Simulation summary

DFT (PBEsol) gives Fe3N (space group P6322) a mean atomic volume of 9.7 Å3/atom. When it is measured, the volume is 10.58 Å³/atom (diffraction). DFT (r2SCAN) predicts that Li$_{2}$AuSn (space group F$\bar{4}$3m) (under biaxial strain of +2.4% in the (111) plane) has a mean atomic volume of 17.6 Å3/atom. Measurements on unstrained Li2AuSn (F-43m) find a volume of 16.68 Å³/atom (diffraction). DFT-LDA gives Zn$_{3}$S$_{2}$Te (space group P3m1) a mean atomic volume of 21.3 Å3/atom. PET-OMAD-S (machine-learned potential) gives Ta$_{3}$CN$_{2}$ (space group Amm2) (under biaxial strain of +1.5% in the (010) plane) a mean atomic volume of 11.7 Å3/atom.